First-principles data

* rhombohedral ordered Rb0.5Li0.5Br (space group R-3m, rhombohedral): DFT-r2SCAN mean atomic volume 29.9 Å3/atom [measured: Rb0.5Li0.5Br (Cmcm): volume = 31.56 Å³/atom (diffraction)]
* monoclinic In3GaAs3Sb (space group Pm, monoclinic): CAM-B3LYP+SOC mean atomic volume 28.3 Å3/atom